First-principles data

With WC, we obtain for beta-Ge3N4 in P63/m (-1.2% biaxial strain in the (0001) plane) a calculated smallest direct gap of 2.113 eV. With MACE-MPA-0+D3(BJ) (machine-learned potential), we obtain for CaZnO2 in P-4m2 (+0.75% biaxial strain in the (001) plane) a lowest optical phonon at the zone centre (negative if imaginary) of 166.0 cm⁻¹. Calculations on ordered In0.5Ga0.5P in P3m1 with PBE0@PBE yield a calculated smallest direct gap of 2.172 eV. In the lab, In0.5Ga0.5P (alloy, F-43m) shows a band gap of 1.98 eV. Calculations on dolomite-type CaB2SnO6 (at 8 GPa) with PET-OMAD-S (machine-learned potential) yield a volume of 10 Å³/atom. Experiment gives CaB2SnO6 (R-3) at ambient pressure a volume of 10.96 Å³/atom (diffraction).